Computed values

In experiments on unstrained RuAl2 (Fddd), the band gap is 0.3 eV (polycrystal, 95% dense, Arrhenius fit of resistivity above 500 K).
Q: What does PBEsol+DMFT give for RuAl2 (I4/mmm, no. 139) (+0.75% uniaxial strain along [001])?
A: The computed electronic band gap is 0.00 eV.

Task: estimate the GGA-PBEsol result for MgCd2STe2 (I-4m2, no. 119).
Answer: elastic Debye temperature θD 178.9 K

Task: estimate the r²SCAN result for BaLaCa2Pt (P4/mmm, no. 123).
Answer: mean atomic volume 39.0 Å³ per atom

Task: estimate the HSE result for CdMg3SeTe3 (P3m1, no. 156).
Answer: mean atomic volume 32.2 Å³ per atom

Task: estimate the HSE result for TiNi4Ga (F-43m) (on the lattice of ZrNi4Ga).
Answer: computed electronic band gap 0.00 eV

Q: What does DFT-LDA give for Ag2Cu5Al (I4/mmm) (on the lattice of Ag2Zn5Al)?
A: The N(E) within ~0.2 eV of EF is 0.261 states/eV per atom.

Q: What does SevenNet-l3i5 (machine-learned potential) give for Ba2Nb2O7 (C2/m, no. 12)?
A: The formation energy from the elements is -2.80 eV atom⁻¹.

Task: estimate the r2SCAN-L result for ZrTiSe4 (C2/m, no. 12) (remark: doubtful: it includes the strain energy of another functional's geometry).
Answer: formation energy from the elements -1.35 eV atom⁻¹